First-principles data

Crystal	Space group	Case	Method	Mean atomic volume [Å3/atom]	lab value
VWGe2Si2	Amm2	-	PET-OMat-S (machine-learned potential)	14.2	-
WMo	R3	-2.4% biaxial strain in the (10-10) plane	EAM (force field)	16.1	-
In<sub>2</sub>PAs	#156	-	DFT (r2SCAN)	27.1	-
ZrLiPb<sub>2</sub>	#129	-	DFT (PBEsol)	22.0	-
LaTiAl<sub>2</sub>O<sub>6</sub>	#121	-	DFT (PBEsol)	10.0	-
YSc<sub>2</sub>InN<sub>4</sub>	#99	-2.25% biaxial strain in the (001) plane	PET-MAD-S 1.6 (machine-learned potential)	12.3	-
Li<sub>2</sub>NbBiO<sub>6</sub>	#146	-	DFT (PBEsol)	11.9	-
Se (selenium)	#152	-1% uniaxial strain along [0001]	PBE+D3	25.9	unstrained Se (P3121): volume 27.26 Å³/atom (diffraction)
SnGe<sub>7</sub>Se<sub>8</sub>	#8	+2.4% biaxial strain in the (001) plane	r2SCAN+rVV10	25.1	-
SiO<sub>2</sub> (silicon dioxide)	#92	at 4 GPa	DFT (PBEsol)	12.1	SiO2 (P41212) at ambient pressure: volume 14.11 Å³/atom (10 K, diffraction)
SrCaZr2O6	P4/mmm	-	MACE-MPA-0 (machine-learned potential)	14.6	-
CrMnV<sub>2</sub>O<sub>8</sub>	#12	-1% biaxial strain in the (001) plane	MACE-MPA-0 (machine-learned potential)	12.5	-
Zr<sub>3</sub>HfO<sub>8</sub>	#115	+2% biaxial strain in the (001) plane	DFT (PBEsol)	11.4	-
Al<sub>3</sub>As<sub>2</sub>Sb	#8	+2% biaxial strain in the (001) plane	DFT (PBEsol)	25.5	-
Ru<sub>2</sub>Ni	#129	-	DFT (PBEsol)	12.4	-
Fe<sub>6</sub>GaSn	#123	at 15 GPa	CHGNet 0.3.0 (machine-learned potential)	11.5	-